First-principles data

Compound  Space group  Case  Method  Remark  Work function φ [eV]  experiment
CoNi$_5$  P4/mmm  (101)-oriented surface, slab thickness = 7.1 Å  HSE06 hybrid DFT  doubtful: the cells may be in different spin or electronic states, so their differences needn't come from the stated change  4.18  -
Hf2CoGe2  P4/mbm  (100) surface, 12.4 Å film  HSEsol  -  3.86  -
SnZr$_2$  -  (100)-oriented film, ~8 Å thick  DFT (PBEsol)  -  3.82  -
Pt$_3$S$_5$Se  -  copper substitutional on platinum (next to 6 S) in a sheet, 1 out of 9  DFT (PBEsol)  doubtful  5.44  -
Heusler HfNi2Al  Fm-3m  (110) surface, 10.6 Å film  WC  -  3.82  -
Se$_2$V  R3m  freestanding sheet, 3-layer slab  rVV10  -  5.44  Se2V (P-3m1): work function 5 eV (film, 1 layer, 300 K, synchrotron photoemission)
La5Se4S  I4/mmm  (110) surface, 9.0 Å film  HSE06 hybrid DFT  doubtful  2.16  -
GeMnS$_4$  C2/m  freestanding sheet, 1L  rVV10  -  6.32  -
Al$_5$Ti  C2/m  (010)-oriented surface, slab thickness = 17.1 Å  rev-vdW-DF2  -  4.10  -
B2 CaPd  -  (110)-oriented surface, slab thickness = 12.3 Å  HSE06 hybrid DFT  -  3.04  -
Pt$_2$ScZn  P4/mmm  (110)-oriented surface, slab thickness = 7.0 Å  DFT (PBEsol)  -  4.46  -
Al$_5$Co$_2$NiRu$_2$  Amm2  (010)-oriented surface, slab thickness = 8.1 Å  HSE06 hybrid DFT  doubtful  4.76  -